Calculated properties

crystal, symmetry, case, experiment, theory, remark, highest optical phonon frequency at Γ [cm⁻¹]
cinnabar HgTe, -, -, "HgTe (zinc blende, F-43m): highest zone-centre phonon 116 cm⁻¹ (film, 1.5 K, resonant Raman scattering)", DFT-LDA, without LO-TO splitting, 171
SnCdGe₂P₄, "Cm, #8", -, -, PET-OMat-S (machine-learned potential), without LO-TO splitting, 349
PtAgCu₃, "Cm, #8", -, -, PET-OMat-S (machine-learned potential), without LO-TO splitting, 220
WMnZnAl₉, "P6̄m2, #187", -, -, SevenNet-0 (machine-learned potential), without LO-TO splitting, 358
ordered CuGa₀.₅Al₀.₅O₂, "P3̄m1, #164", -, -, SevenNet-l3i5+D3(BJ) (machine-learned potential), without LO-TO splitting, 783
GaNbC₂, "P6₃mc, #186", -, -, GGA-PBE, without LO-TO splitting, 798
TiTe₂, -, 2D sheet, -, DFT-LDA, without LO-TO splitting, 280
ordered AlP₀.₈₇₅Sb₀.₁₂₅, "Cm, #8", -, -, GFN1-xTB (tight binding), without LO-TO splitting, 434